DFT results

With r²SCAN, we obtain for a neutral Al vacancy in ZnAl2GeN4 (I-42m) a change of the net moment by a vacancy of 3 μB.

With r²SCAN, we obtain for the Ti4ZnGa3(110) surface (Fmmm) a surface energy of 1.80 J/m².

Calculations on KBiGeS4 (P21/c) with r²SCAN yield a net moment of 0.00 μB per atom.

Calculations on BaPt3Ag2 (P6/mmm) with r²SCAN yield a density of 12.86 g/cm³, an energy above competing phases of 10 meV/atom, a cohesive energy of 4.60 eV/atom and a states at Fermi level of 0.30 per eV per atom.

With HSE06, we obtain for Ba3Ta5O15 (P4/mbm) an energy of formation of -3.08 eV per atom.

With r2SCAN+rVV10, we obtain for CO2 (carbon dioxide) (Cmce) a volume of 13.5 Å³ per atom. Experiment gives CO2 (Pa-3) a volume of 14.82 Å³/atom (150 K, diffraction).

Calculations on K2Ag2GeSe4 (Fddd) with r2SCAN+rVV10 yield a density of 4.63 g/cm³, an energy above competing phases of -11 meV/atom and a cohesive energy of 3.29 eV/atom. In experiments on K2Ag2GeSe4 (orthorhombic), the density is 4.56 g/cm³ (X-ray density).

Calculations on Mg3Ga2Se6 (P1) with r2SCAN+rVV10 yield a volume of 25.5 Å³ per atom.

With r2SCAN+rVV10, we obtain for mullite-type Al5O6(BO3) a bulk modulus of 176 GPa. Measurements on it find a bulk modulus of 148 GPa (ceramic, 99% dense).

With r²SCAN, we obtain for Th4Ru7Sb6 (Im-3m) a net moment of 0.00 μB per atom.

With r²SCAN, we obtain for Sc3Pt2In3 (P-62m) a density of 8.92 g/cm³, an energy above competing phases of -30 meV/atom, a cohesive energy of 4.79 eV/atom and a states at Fermi level of 0.56 per eV per atom.

Calculations on La2MgNiO6 (R-3) with r2SCAN+U yield a volume of 11.4 Å³ per atom.

With GGA-PBEsol, we obtain for Co2CuSnGe (Pmma) (remark: the magnetic order is undecided) a net moment of 0.12 μB per atom.

With r2SCAN, by a search for non-collinear orders, we obtain for DyMnO3 (dysprosium manganite) (P63cm) (remark: 4f moments left out) a net moment with spins free to turn of 0.00 μB per formula unit.

Calculations on Ni8P3 (R-3c) with r²SCAN yield an energy of formation of -0.46 eV per atom.

Calculations on SrNd2O4 (Pnma) with r²SCAN yield an energy of formation of -3.43 eV per atom.

Calculations on the RbK2SmV2O8(01-11) surface (P-3m1) with r²SCAN yield a surface energy of 0.57 J/m².

Calculations on the SrTa4O11(11-22) surface (P6322) with r²SCAN yield a surface energy of 1.27 J/m².

With r2SCAN+rVV10, against HSE06's band edges, we obtain for sodium at an interstitial site in Pb2Se5 (P1) a defect's donor level, below the conduction-band bottom of 0.60 eV, a defect's acceptor level, above the valence-band top of 0.11 eV and a defect's deepest level, from the nearer band edge of 0.11 eV.

Calculations on MnSb2O4 (P42/mbc) with r2SCAN+U yield a net moment of 0.00 μB per atom.

Calculations on the (0001) surface of La2I2Cl (R-3m) with r2SCAN+rVV10 yield a surface energy of 0.11 J/m².

With r2SCAN+rVV10, we obtain for NaIn2PSe2 (I-4m2) a bulk modulus of 42 GPa.

Calculations on In2SiS3 (P-1) with r2SCAN+rVV10 yield a net moment of 0.00 μB per atom.

Calculations on the (111) surface of V2RhIr5 (P4/mmm) with r²SCAN yield a work function of 4.80 eV.

Calculations on the AgCuHgSiSe4(101) surface (I-4) with r²SCAN (remark: may be polar) yield a surface energy of 0.37 J/m².

With r2SCAN+DMFT at 600 K with a fixed double counting, paramagnetic, we obtain for FeCo4Ga (C2/m) (double counting: fixed, kelvin: 600) a paramagnet's gap by DMFT of 0.0 eV, a paramagnet's largest lasting local moment along one axis by DMFT of 2.39 μB and a largest instantaneous local moment along one axis by DMFT of 2.66 μB.

With HSE06, we obtain for BaY2O4 (barium yttrium oxide) (Pnma) an energy of formation of -3.41 eV per atom.

Calculations on the (211) surface of Ba4HfTi3O12 (I4mm) with r2SCAN+rVV10 yield a surface energy of 1.34 J/m².

With r²SCAN, we obtain for Mg4Ag5In (P4/mmm) a volume of 18.4 Å³ per atom.

With r²SCAN, we obtain for the Hg2CdSeS2(010) surface (Cm) a surface energy of 0.29 J/m².

With an optimally tuned hybrid (PBE-based), we obtain for ZnBeSi2N4 (Pc) a tuned share of exact exchange at short range of 26.4 % and a spread of the Wannier function that it's tuned on of 1.38 Å².

Calculations on Ti15OsSi16 (Cm) with r²SCAN yield a density of 4.82 g/cm³, an energy above competing phases of 53 meV/atom, a cohesive energy of 5.51 eV/atom and a states at Fermi level of 0.50 per eV per atom.